Computed values

* Si2H6O2S in Cmcm: HSE06+D3 (remark: doubtful: two programs disagree under rVV10) lattice parameter a 7.663 angstrom
* vacancy-ordered double perovskite Cs2PtCl6 in Fm-3m: evGW0@r²SCAN calculated VBM–CBM gap 5.04 eV [lab value: optical gap = 2.16 eV (powder)]
* elemental ruthenium, under biaxial strain of +1.6% in the (0001) plane, other dimensions fixed: EAM (force field) E(ε) − E(0) 6.137 meV atom⁻¹, mean in-plane stress (negative in compression) 3.755 GPa
* Ni7GaAs2 in I4/mmm, +2% biaxial strain in the (001) plane, other dimensions held: mBEEF density of states within about 0.2 eV of the Fermi energy 0.461 states/eV per atom